Simulation summary

* Na2Cs2SeTe (space group P4mm, tetragonal): GGA-PBEsol volume 36 Å³ per atom
* Rh3Ti (space group Pm-3m, cubic): SCAN volume 14 Å³ per atom [experimental value: volume 13.96 Å³/atom (diffraction)]